compound & space group & functional & remark & heat of formation [eV atom⁻¹] & expt. \\
\hline
LiNaTe & P4/nmm, tetragonal & rSCAN & - & -1.15 & - \\
Cd$_{4}$SbAs$_{3}$Br$_{4}$ & Cm, monoclinic & HSE06+D3(BJ) & doubtful: it relaxed to a cell whose proportions differ from the given one's by over 8% & -0.55 & - \\
ordered Ta$_{0.2}$Nb$_{0.8}$N & P$\bar{6}$m2, hexagonal & mBEEF & - & -1.20 & - \\
PtTiGe & P6$_{3}$mc, hexagonal & SOGGA & - & -0.83 & - \\
SnMg3SeTe3 & Pmm2 & r²SCAN & - & -0.83 & - \\
Na6AsPS8 & Pm & PET-MAD-S 1.6 (machine-learned potential) & - & -0.96 & - \\
Sn$_{2}$La$_{6}$ON & Fm$\bar{3}$m, cubic & BLYP & - & -1.31 & - \\
HfGaSi & Imma & r²SCAN & - & -0.19 & - \\
GeSiC & Imm2 & r²SCAN & - & 0.39 & - \\
Sn$_{2}$MgS$_{3}$ & P$\bar{3}$m1, trigonal & SCAN & doubtful: it includes the strain energy of another functional's geometry & -0.76 & - \\
NiYSi & P6$_{3}$/mmc, hexagonal & PET-OMat-S (machine-learned potential) & - & -0.80 & - \\
In$_{4}$Y$_{3}$LaO$_{12}$ & Pm, monoclinic & SevenNet-0 (machine-learned potential) & - & -2.55 & - \\
CaAsO$_{2}$Cl & P2$_{1}$/m, monoclinic & r²SCAN & - & -2.18 & - \\
Ni$_{3}$Nb & Pm$\bar{3}$m, cubic & HSE & - & -0.04 & Ni3Nb (Pmmn): formation enthalpy = -127.2 kJ/mol (powder, calorimetry) \\
AlInSe$_{3}$ & C2/m, monoclinic & rVV10 & - & -0.60 & - \\
MgZnC4N4S4 & I-4 & DFT-LDA & doubtful: it relaxed to a cell whose proportions differ from the given one's by over 8% & -0.16 & - \\